formula; symmetry; system; experiment; functional; remark; volume per atom [Å³/atom]
InGaO₃; Cm; uniaxial strain ∥ [010]: +1.5%; unstrained InGaO3 (P63/mmc): volume = 11.42 Å³/atom (diffraction); GGA-PBEsol; -; 12.1
ordered Cd₀.₅Zn₀.₅S; P-4m2; -; -; GGA-PBE; -; 23.0
ThPd2Ge2; I4/mmm; -; -; SevenNet-0 (machine-learned potential); -; 19.3
ordered Ge₀.₃Si₀.₇; R3m; biaxial ε_∥ = +3%, (0001) plane; -; Tersoff (force field); -; 21.7
Cr3Si-type Mo₃Al; -; biaxial ε_∥ = +1.2%, (001) plane; -; r²SCAN; -; 15.4
ordered Hf₀.₅Ti₀.₅WMo; Imm2; -; -; PET-MAD-S 1.6 (machine-learned potential); -; 17.5
TiReS₂Se₂; P-6m2; -; -; PBE+D3(BJ); -; 19.2
C15 ZrV2; Fd-3m; -; volume = 17.01 Å³/atom (diffraction); GGA-PBEsol; -; 15.9
ZrTa₅N₆; C2/m; -; -; GGA-PBEsol; -; 10.7
CuPb₃Se₂Te₂; Pm; -; -; SevenNet-0 (machine-learned potential); -; 31.2
Li4Ti2SiGeO10; P-4m2; +1.2% biaxial strain in the (001) plane; -; GGA-PBEsol; -; 10.5
Li₂InSb; P4/mmm; biaxial ε_∥ = +1.6%, (001) plane; -; PBE+D3(BJ); doubtful: the k-mesh, or the interpolation on it, may be too coarse; 20.1